Ti<sub>3</sub>Cu<sub>4</sub> (I4/mmm, no. 139), [001] axis strained uniaxially by -1% | r2SCAN | magnetic moment 0.06 μB/atom
BF<sub>2</sub> (P2<sub>1</sub>/c, no. 14), pressure: 4 GPa | PET-OMAD-S+D3(BJ) (machine-learned potential) | volume 10.9 Å³/atom [experiment: BF2 (P21/c) at ambient pressure: volume 14.07 Å³/atom (diffraction)]